Formula & Space group & System & Method & Remark & Computed E$_{g}$ [eV] & experimental value \\
\hline
ordered Mg$_{0.5}$Cd$_{0.25}$Zn$_{0.25}$O & Pm & ε$_{biax}$ = +1.6% in the (001) plane & GW (G0W0 from PBE) & - & 2.41 & - \\
silica & P6$_{2}$22 & ε$_{biax}$ = +2.4% in the (0001) plane, all other strains zero & PBEsol & - & 5.30 & unstrained SiO2 (phase not stated): band gap = 8.6 eV (bulk) \\
IrCo$_{2}$Al$_{6}$ & P4/mmm & at 4 gigapascals & PBEsol & - & 0.00 & - \\
ordered In$_{0.5}$Al$_{0.5}$Se$_{0.5}$Te$_{0.5}$ & P3m1 & - & GW (G0W0 from PBE) & - & 1.12 & - \\
CoPt2Si6 & P-3m1 & - & LDA & - & 0.00 & - \\
wurtzite zinc sulfide & P6$_{3}$mc & - & LDA & - & 1.96 & band gap = 3.91 eV (2H, 2 K, gap at Gamma) \\
ordered Ge$_{0.25}$Si$_{0.75}$O$_{2}$ & C2 & - & GW (G0W0 from PBE) & - & 8.17 & - \\
Cs$_{2}$HF & R$\bar{3}$m & [0001] axis strained uniaxially by +1.2% & LDA & - & 2.69 & - \\
Ti$_{2}$CN & Pmm2 & ε$_{biax}$ = +2.4% in the (100) plane, all other strains zero & WC & - & 0.00 & - \\
tantalum phosphide & P$\bar{6}$m2 & using the MoP cell parameters & RPBE & - & 0.00 & unstrained TaP (I41md): band gap = 0 eV (metallic, no gap) \\
rutile titanium dioxide & - & [001] axis strained uniaxially by +1% & r2SCAN & - & 2.35 & unstrained TiO2 (rutile, P42/mnm): band gap = 3.0 eV (direct) \\
CsYNi$_{4}$As$_{4}$ & C2/m & - & PBE & - & 0.00 & - \\
YLuSi2O7 & C2 & +1.6% biaxial strain in the (001) plane, other dimensions held & PBE & - & 4.58 & - \\
Zn$_{3}$STe$_{2}$ & C222 & ε$_{biax}$ = +2.4% in the (001) plane, all other strains zero & PBE & - & 0.89 & - \\
Bi2O2Te & R3m & at 8 GPa & HSE06@PBE & - & 0.64 & - \\
NaLaMoO$_{5}$ & P4/nmm & at 3 gigapascals & vdW-DF-C09 & - & 2.80 & - \\
Pb$_{2}$SnTiO$_{6}$ & P4/mmm & at 12 gigapascals & HSE06 & - & 2.97 & - \\
α-Si3N4 & P31c & +1% biaxial strain in the (0001) plane & GFN1-xTB (tight binding) & - & 4.60 & unstrained Si3N4 (P31c): optical gap = 5.6 eV (powder, diffuse reflectance edge) \\
Cd$_{2}$ZnSe$_{2}$Te & Immm & - & LDA & - & 0.00 & - \\
arsenic triiodide & R$\bar{3}$ & [1$\bar{1}$00] axis strained uniaxially by -1% & LDA & - & 2.05 & unstrained AsI3 (R-3): band gap = 2.08 eV (293 K, indirect, optical absorption) \\
Al4PSb3 & Amm2 & - & HSE06 & - & 0.98 & - \\
BiSb$_{3}$Te$_{6}$ & - & 2D sheet, biaxially strained in plane by +1% & HSEsol & - & 0.94 & - \\
Ga$_{3}$Al$_{2}$Sb$_{3}$Bi$_{2}$ & R3m & ε$_{biax}$ = +2% in the (0001) plane & LDA & - & 0.00 & - \\
NaCoO2 & Pmmn & - & r2SCAN & - & 0.00 & - \\
Al3Ga3WO12 & R3 & at 9 GPa & r2SCAN & - & 3.62 & - \\
RuCoNiSi$_{6}$ & I4mm & at 4.5 gigapascals & LAK & - & 0.00 & - \\
Li$_{2}$PbSn & P4/mmm & +3% [110] uniaxial strain, lateral dimensions fixed & PBEsol & - & 0.00 & - \\
cesium silver antimony bromide double perovskite & - & ε$_{biax}$ = -1% in the (001) plane & r2SCAN & - & 1.03 & unstrained Cs2AgSbBr6 (double perovskite, Fm-3m): band gap = 1.64 eV (indirect) \\
α-magnesium hydride & P4$_{2}$/mnm & - & GLLB-SC & - & 7.24 & - \\
W$_{2}$MoO$_{9}$ & P4/mmm & - & PBE & - & 0.00 & - \\
Bi$_{3}$Te$_{2}$Se & P3m1 & - & HSE06 & doubtful: the step to a band edge, which was taken from another method's bands, may not hold here & 0.36 & - \\
ordered Ge$_{0.25}$Si$_{0.75}$ & P$\bar{4}$m2 & ε$_{biax}$ = +3% in the (100) plane & GW (G0W0 from PBEsol) & - & 0.59 & - \\